Formula & Symmetry & measured & Method & Result \\
\hline
Li3AgLu4S8 & P-3m1 & - & optPBE-vdW & volume 20.3 Å³/atom \\
rhombohedral Cd1 Mg3 O6 Sn1 & R3m & - & PBEsol & volume 13.3 Å³/atom \\
tetragonal Ca1 N2 Si1 & I-42d & Ca1 N2 Si1 (Pbca): volume 12.11 Å³/atom (150 K, diffraction) & PBEsol & volume 11.9 Å³/atom \\
tetragonal Ir1 Ru8 & I4/mmm & - & SevenNet-l3i5 (machine-learned potential) & bulk modulus 327 GPa \\